First-principles data

Q: What does DFT (PBEsol) give for CdTa2Mo (space group P4/mmm, #123)?
A: The volume is 17.5 Å³ per atom.

Q: What does r²SCAN+D3(BJ) give for titanium(IV) selenide (space group P63mc, #186) (-2% biaxial strain in the (0001) plane)?
A: The volume is 21.5 Å³ per atom.
In the lab, unstrained TiSe2 (P-3m1) shows a volume of 21.60 Å³/atom (diffraction).

Q: What does r²SCAN+SOC give for SrCuSn (space group P63/mmc, #194)?
A: The volume is 27.2 Å³ per atom.

Task: estimate the TM result for Cs2KVI6 (space group Fm-3m).
Answer: volume 43.2 Å³ per atom

Q: What does SevenNet-0 (machine-learned potential) give for Hg2CdSn2S5 (space group R3m, #160)?
A: The volume is 23.7 Å³ per atom.

Q: What does PET-MAD-S 1.6+D3(BJ) (machine-learned potential) give for C2H6N4Se2 (space group P21/c, #14)?
A: The volume is 11.0 Å³ per atom.

Task: estimate the DFT (PBEsol) result for BaCu2SiTe4 (space group I222, #23).
Answer: volume 29.6 Å³ per atom

Task: estimate the DFT (PBEsol) result for LiSeAsS (space group Cm, #8).
Answer: volume 19.6 Å³ per atom

Task: estimate the DFT (PBEsol) result for AgMnTiS4 (space group Imma, #74) (+3% biaxial strain in the (001) plane).
Answer: volume 18.5 Å³ per atom

Q: What does SevenNet-0 (machine-learned potential) give for silicon(IV) oxide (space group C2/m, #12)?
A: The volume is 19.3 Å³ per atom.
In the lab, it shows a volume of 20.74 Å³/atom (diffraction).

Task: estimate the r2SCAN meta-GGA result for CsScS2 (space group P63/mmc, #194).
Answer: volume 25.9 Å³ per atom

Q: What does MACE-MPA-0 (machine-learned potential) give for Fe2CoPt2Ni3 (space group Pmmm, #47) (-1.5% uniaxial strain along [100])?
A: The volume is 12.5 Å³ per atom.

Q: What does AM05 give for CuGa2PS2 (space group I-4m2, #119) (+3% uniaxial strain along [001])?
A: The volume is 19.2 Å³ per atom.

Q: What does PET-MAD-S 1.6 (machine-learned potential) give for Pd2As (space group Cmc21) (-1.2% biaxial strain in the (001) plane)?
A: The volume is 15.4 Å³ per atom.
As measured, unstrained Pd2As (Cmc21) has a volume of 14.98 Å³/atom (diffraction).

Task: estimate the MACE-MPA-0 (machine-learned potential) result for Pb5Si10C (space group P3m1, #156).
Answer: volume 24.8 Å³ per atom

Q: What does r2SCAN meta-GGA give for beta-magnesium molybdate (space group C2/m, #12) (-1.5% biaxial strain in the (001) plane)?
A: The volume is 13.1 Å³ per atom.
Experiment gives unstrained MgMoO4 (C2/m) a volume of 13.23 Å³/atom (293 K, diffraction).